Calculations on 2H-gallium(III) phosphide (-1.5% biaxial strain parallel to (11-20)) with DD-RSH-CAM yield a computed smallest direct gap of 2.076 eV. In the lab, GaP (wurtzite, P63mc) shows a band gap of 2.13 eV (nanostructure, 4 K). Calculations on PtNa2Se2 [Cmc21, no. 36] (uniaxial strain ∥ [010]: +2.4%) with MN12-SX yield a computed band gap of 1.98 eV.